DFT results

tetragonal Cu2MgSnTe4 (space group I-4); r²SCAN + SOC (remark: The undoped crystal's own electrons and holes change the coefficient by 10 μV/K or more up to 10¹⁹ per cm³ at 300 K, up to 10²⁰ at 600 K and up to 10²⁰ at 900 K, and the second set's often at heavier doping and lower temperature too. Those values, of which some even have their sign reversed, hang on the gap, and on giving electrons and holes the same relaxation time. r2SCAN usually makes a gap too narrow. HSE06 gives these bands a gap of 0.54 eV); ratio of a-axis electrical conductivity to relaxation time at 300 K without doping 0.33 ×10¹⁸ per Ω m s; ratio of a-axis electrical conductivity to relaxation time at 600 K without doping 2.0 ×10¹⁸ per Ω m s; ratio of a-axis electrical conductivity to relaxation time at 900 K without doping 4.7 ×10¹⁸ per Ω m s; intrinsic σ/τ along c at 300 K 0.28 ×10¹⁸ per Ω m s; intrinsic σ/τ along c at 600 K 1.6 ×10¹⁸ per Ω m s; intrinsic σ/τ along c at 900 K 3.5 ×10¹⁸ per Ω m s
cubic Cs3SbSe3 (space group P213); r²SCAN+rVV10; upper limit of the phonon spectrum 220 cm-1; average phonon frequency 86 cm-1; Debye temperature θ_D from the average phonon frequency 165 K; maximum phonon gap width Δω_max 75 cm-1; zero-point energy 16.0 meV/atom; specific heat at constant volume at 298 K 0.226 J/g·K
monoclinic Ca2SnMoO6 (space group P21/c); r²SCAN and HSE06; clamped-ion dielectric permittivity ε(∞) 4.39; ε_ion 14.5; refraction index 2.09; linear birefringence 0.020; sub-gap reflectivity R 0.125; clamped-ion polarisability 15.4 Å³ per formula unit
BaNdFe2O5 (space group Pmma); r²SCAN+U; atomic volume 13.6 Å³/atom [lab value: BaNdFe2O5 (P4/mmm): volume 13.35 Å³/atom (diffraction)]